Computed values

Calculations on the (010) surface of Zn2SSe [Pmc21] (13.4 Å film) with PBE0@PBE yield a valence band maximum below the vacuum level of 6.73 eV.

With SevenNet-l3i5+D3(BJ) (machine-learned potential), we obtain for corundum-type Ga₂O₃ an atomic volume of 9.9 Å3/atom. Measurements on Ga2O3 (C2/m) find a volume of 10.44 Å³/atom (273 K, diffraction).

Calculations on a neutral Se interstitial in ZrTaSnSe6 [P3m1] (36-atom cell) with vdW-DF-cx yield a DOS near EF (about ±0.4 eV) of 0.283 states/eV per atom.

Calculations on Ga₄AsP₃ [P4̄3m, no. 215] with WC yield an energy relative to the composition-weighted average of GaP and GaAs in their F4̄3m forms of 5.434 meV/atom.

With RPBE, we obtain for a Nb atom occupying a Ta lattice site in TaSi₃C₄ [P3m1, no. 156] (1 in 4) a DOS near EF (about ±0.4 eV) of 0.233 states/eV per atom.

Calculations on a neutral missing O atom (site 3 of 6) in ZrHf₃O₈ [Pmm2, no. 25] (24-atom cell, from the pure elements) with MACE-MPA-0 (machine-learned potential) yield a defect formation enthalpy ΔHf of 5.89 eV.

Calculations on a neutral missing Pb atom in PbCaF₄ [R3̄m, no. 166] (under -1% of biaxial strain in the (0001) plane ({111} on the underlying cubic axes), 24-atom cell, from the pure elements) with SevenNet-l3i5 (machine-learned potential) yield a defect formation enthalpy ΔHf of 5.19 eV.

Calculations on a Sn atom occupying a Ga lattice site in AlGaLi₂O₄ [C222₁, no. 20] (1 in 4) with PW91 yield a net spin magnetisation per cell of 0.926 μ_B and a largest single-site spin moment (m_max) of 0.259 μ_B.

Calculations on zincblende ZnSe with DFT (PBEsol) yield a calculated electronic band gap of 1.23 eV. In experiments on it, the band gap is 2.7 eV (bulk).

With DFT (PBE), we obtain for the (001) surface of MgO [Pm-3n] (6.6 Å film) a valence band maximum below the vacuum level of 4.23 eV. Measurements on MgO (Fm-3m) find an ionisation energy of 6.7 eV (MIES).

With DFT (r2SCAN), we obtain for a (100) slab of AlGaNi₄Re₂ [C2/m, no. 12] (7.1 Å film) (remark: doubtful: it includes the strain energy of another functional's geometry) a surface formation energy of 2.40 J/m².

With DFT (PBE), we obtain for wolframite WNiO₄ a largest single-site spin moment (m_max) of 1.555 μ_B. In the lab, it shows an ordered moment of 2.25 μB (single crystal, for Ni, single-crystal neutron diffraction).